Compound  Symmetry  Case  expt.  Theory  Remark  Result
K$_{4}$ClF$_{3}$  Pm$\bar{3}$m, no. 221  -  -  DFT-PBE  doubtful  hole mass (harmonic mean over directions) 3.445 m_e
vacancy-ordered double perovskite Cs$_{2}$PbCl$_{6}$  -  -  a = 10.42 Å (K2PtCl6 type)  DFT-r2SCAN  -  density 3.892 g/cm³; mean distance to the nearest neighbour 2.810 Å; lattice constant a 10.54 Å; mean distance from the Pb site to its 6 nearest neighbours 2.548 Å
CaCN$_{2}$  R$\bar{3}$m, no. 166  -  -  DFT (LDA)  -  lowest optical phonon at the zone centre (negative if imaginary) 262.7 cm⁻¹
B2 TiOs  Pm-3m  -  -  DFT-PBE  -  density of states within about 0.2 eV of the Fermi level 0.191 states/eV per atom; mean Fermi velocity 7.427 10⁵ m/s
CoAgAl3  P3m1  on the lattice of CoCuAl3  -  DFT-PBEsol  -  density of states within about 0.2 eV of the Fermi level 0.245 states/eV per atom
SiC  P$\bar{6}$m2, no. 187  -1.5% biaxial strain in the (0001) plane  unstrained SiC (3C, F-43m): smallest direct gap = 5.8 eV (X5v-X1c critical point transition, assigned with band calculation, reflectivity)  DFT-HSE06  -  theoretical smallest direct gap 2.806 eV
TiNb$_{2}$C$_{3}$  P$\bar{3}$m1, no. 164  -  -  DFT-PBEsol  -  density of states within about 0.2 eV of the Fermi level 0.334 states/eV per atom; shear modulus (Hill average) 211.0 GPa; Young's modulus (Hill average) 513.2 GPa; elastic constant C11 577.5 GPa; elastic constant C12 150.1 GPa; elastic constant C13 180.6 GPa
BaS  Fm$\bar{3}$m, no. 225  on the lattice of SrS  unstrained BaS (6-coordinated): bulk modulus = 55.1 GPa  MACE-MPA-0+D3(BJ) (machine-learned potential)  -  bulk modulus 87 GPa
ε-Ti2N  P42/mnm  -  volume = 12.37 Å³/atom (diffraction)  GFN1-xTB (tight binding)  -  volume 12.3 Å³/atom
AlBN$_{2}$  R3m, no. 160  +1% uniaxial strain along [0001]  -  DFT-r2SCAN  -  volume 8.3 Å³/atom
SrMgGe  P$\bar{6}$m2, no. 187  -  -  DFT-PBEsol  without LO-TO splitting  highest zone-center phonon frequency 289 cm-1
wurtzite InSb  -  started as Cmc21  InSb (F-43m): formation enthalpy = -30.5 kJ/mol (298.15 K)  DFT-PBEsol  -  formation energy -0.06 eV/atom